| Compound | Space group | Case | observed | Theory | Highest spin magnetic moment among all atomic sites [μB] |
|---|---|---|---|---|---|
| CrPS4 | C2/m | - | ordered moment 2.8 μB (for Cr, give or take 0.1, at 3 K, by neutron diffraction, on a powder) | LDA | 3.026 |
| hexagonal GdYN2 | P-6m2 | under 10 GPa | - | r2SCAN | 6.761 |